Simulation summary

- Gd2Co2B3C (P1, triclinic), under 1.5 GPa: r2SCAN meta-GGA cell volume per atom 13.2 Å³/atom
- sodium carbonate (P6_3/mmc, hexagonal): DFT-LDA cell volume per atom 11.5 Å³/atom [experimental value: Na2CO3 (C2/m): volume = 11.52 Å³/atom (diffraction)]
- AuSb3O6 (P2/m, monoclinic): SevenNet-l3i5+D3(BJ) (machine-learned potential) cell volume per atom 15.1 Å³/atom
- BaSrMg5Hg5 (Pmmm, orthorhombic): DFT (PBEsol) cell volume per atom 25.3 Å³/atom